Simulation summary

r2SCAN gives yttria (Y₂O₃) (P2₁/m) an E_hull of 41 meV atom⁻¹, an atomization energy per atom of 7.18 eV atom⁻¹ and a density of 5.36 g/cc. Experiment gives Y2O3 (Ia-3) a cohesive energy of 7.21 eV per atom (with the zero-point motion left in, extrapolated to 0 K, from enthalpies of formation and atomisation). Experiment gives Y2O3 (cubic, Ia-3) a density of 5.03 g/cm³ (X-ray density).
r2SCAN predicts that Mg₄Pd₅Pt₄ (I4/m) has a R(450 nm) of 57 %, a R(550 nm) of 62 %, a R(633 nm) of 64 % and a R(650 nm) of 64 %.
r2SCAN+rVV10 predicts that Sn₂SiSe₄ (P2₁/m) has a cell volume per atom of 27.1 Å^3/atom.
r2SCAN predicts that CaAg₃In₃ (Pmmn) has a ρλ along the worst axis of 25.9 ×10⁻¹⁶ Ω m².
r2SCAN+U gives Ce3PuO8 (Cmmm) a cell volume per atom of 13.3 Å^3/atom.
r2SCAN gives La₂RuRh₃As₄ (P4̄m2) a bulk modulus B0 of 147 GPa.
HSE06 gives ordered Mg₀.₈Cd₀.₂Te (P3m1) a calculated band gap of 2.49 eV.
HSE06 gives Al3CrO6 (Pc) a calculated band gap of 5.29 eV.
r2SCAN predicts that Cs₃SbTe₄ (I4̄3m) has a r2SCAN band gap without spin-orbit coupling of 1.03 eV.
r2SCAN predicts that FeSi3 (P21/m) has a Fe 3d partial density of states at the Fermi level per eV per Fe atom of 0.17 and a Si 3p partial density of states at the Fermi level per eV per Si atom of 0.081.
r2SCAN predicts that CaNiCu₁₁ (C2/m) has an Im ε_inter at ħω = 0.5 eV of 94, an Im ε_inter at ħω = 0.75 eV of 56, an Im ε_inter at ħω = 1 eV of 39, an Im ε_inter at ħω = 1.25 eV of 25, an Im ε_inter at ħω = 1.5 eV of 18 and an Im ε_inter at ħω = 2 eV of 13.
r2SCAN predicts that MgZn₂Ga₂ (I4/mmm) has an optical dielectric constant (real part, 633 nm) of -9.9 and an ε2 at 633 nm of 46.
r2SCAN predicts that Hf₃Fe₂Pd (P4/mmm) has a mean interband ε″ (800–2500 nm) of 24.
r2SCAN predicts that BaCa6Mg (R-3m) has an Im ε_inter at ħω = 0.5 eV of 93, an Im ε_inter at ħω = 0.75 eV of 48, an Im ε_inter at ħω = 1 eV of 26, an Im ε_inter at ħω = 1.25 eV of 16, an Im ε_inter at ħω = 1.5 eV of 10 and an Im ε_inter at ħω = 2 eV of 5.2.
r2SCAN predicts that BaCaPt₂Zn₂ (P3̄m1) has an unscreened intraband plasma energy of 4.24 eV, a lowest bare plasma energy over all polarisations of 2.12 eV, a lowest bulk plasmon energy of 6.75 eV, a LSPR quality factor −ε′/ε″ (λ = 633 nm) of 0.20, a solar absorptivity of the opaque material of 45 % and a daylight transmission at 10 nm thickness of 33 %.
r2SCAN+rVV10 gives Cs3Pb2PaSe6 (C2/m) an E_hull of 0.0 meV atom⁻¹, an atomization energy per atom of 3.97 eV atom⁻¹, a density of 6.13 g/cc and a SOC-corrected formation energy of -1.302 eV atom⁻¹.
r2SCAN predicts that DyMoO₄Cl (C2/m) has an average Bader volume per Dy atom of 13.4 Å3, an average Bader volume per Mo atom of 11.0 Å3, an average Bader volume per O atom of 15.9 Å3 and an average Bader volume per Cl atom of 30.6 Å3.
r2SCAN predicts that YRh₂Ga₃ (P6/mmm) has an E_f of -0.79 eV atom⁻¹.
r2SCAN gives Ca₅Mg₂Ga (Pbam) a R(450 nm) of 60 %, a R(550 nm) of 70 %, a R(633 nm) of 69 % and a R(650 nm) of 70 %.
r2SCAN gives YHf₂Zr₃N₆ (C2/m) a C44 of 206 GPa, a C55 of 149 GPa, a C66 of 142 GPa, a C15 of 28.6 GPa, a C25 of -15.7 GPa and a C35 of -10.3 GPa.
r2SCAN predicts that AmBrF (P4/nmm) has an electron effective mass in the ab plane of 0.32 m0 and an electron effective mass along the c axis of 0.33 m0.
r2SCAN predicts that Sc₄Ir₂Ga (R3̄m) has an E_f of -0.87 eV atom⁻¹.
r2SCAN+rVV10 gives Ba2SmInTe5 (Cmc21) an avg. Bader charge (Ba) of 1.42 e, an avg. Bader charge (Sm) of 1.75 e, an avg. Bader charge (In) of 0.78 e and an avg. Bader charge (Te) of -1.08 e.
r2SCAN+rVV10 shifted to the HSE06 gap predicts that Ga₄HCl₆ (Pmn2₁) has a photon energy hν at the 1 per micron onset of direct absorption of 4.37 eV, a calculated absorption onset relative to the band gap of 0.10 eV, a photon energy hν at the 10 per micron onset of direct absorption of 4.56 eV, an absorption coefficient at 589 nm from direct transitions of 0.00 per μm and an ideal solar cell efficiency for a 0.5 μm thick absorber with direct absorption only of 0.0 %.